DFT results

| crystal | symmetry | system | expt. | theory | remark | result |
|---|---|---|---|---|---|---|
| InPd2Zr2Sb | I-42d | Cu-on-Pd substitution, substituted fraction x = 1/8 | - | r2SCAN | - | unit cell dimension a 6.334 Å; c-axis lattice parameter 12.73 Å; average distance from the dopant site to its 8 nearest neighbors 2.718 Å; relative change in volume per atom -0.772 % |
| PtNi3Si5 | P3m1 | In substituting for Si (site 5 of 5), 1 in 20 | - | LDA | - | mean density of states in a window of roughly ±0.4 eV centred on EF 0.308 states/eV per atom |
| In2SrBa2As3P | Cm | - | - | HSE06 | - | formation enthalpy -0.97 eV/atom |
| ZrSbSe (100) | Immm | 3.8 Å thick layer | - | HSE06 | doubtful: it includes the strain energy of another functional's geometry | surface energy per unit area 0.86 J/m2 |
| Sn5Mg3O8 | P4mm | Tl-on-Sn substitution (site 1 of 4), substituted fraction x = 1/10 | - | rVV10 | - | calculated maximum bandgap in the neighbourhood of the Fermi energy 1.269 eV; calculated gap between the highest occupied and lowest unoccupied levels 0.000 eV |
| PtRu | P4/nmm | Al-on-Pt substitution, substituted fraction x = 1/16 | - | r2SCAN+rVV10 | - | mean density of states in a window of roughly ±0.4 eV centred on EF 0.847 states/eV per atom |
| SnAgMg | F-43m | neutral Sn antisite on the Ag site, supercell size: 24 atoms | - | HSE06 | - | mean density of states in a window of roughly ±0.4 eV centred on EF 0.264 states/eV per atom |
| Zn3MgSi2O8 | C2 | neutral Mg antisite on the Zn site (site 1 of 2), 28-atom simulation cell, with respect to the elemental phases | - | r2SCAN | - | formation energy E_f -2.77 eV |
| NiVZr | Amm2 | neutral vanadium antisite on the Ni site (next to 2 Ni, 4 V and 6 Zr), 36-atom simulation cell, with respect to the elemental phases | - | r2SCAN+rVV10 | - | formation energy E_f 0.72 eV |
| Ni2TiNa2S4 | C2/m | - | - | PBEsol | - | Debye temperature derived from elastic moduli 362.5 K |
| Sn3Ba (0001) | P6_3/mmc | 8.1 Å thick layer | bulk Sn3Ba (P63/mmc): band gap 0 eV (metallic, no gap) | PBEsol | - | calculated band gap Eg 0.00 eV |
| NiCuAl4 | P-3m1 | (10-10) surface, 9.8 Å film | - | r2SCAN | - | workfunction 4.18 eV |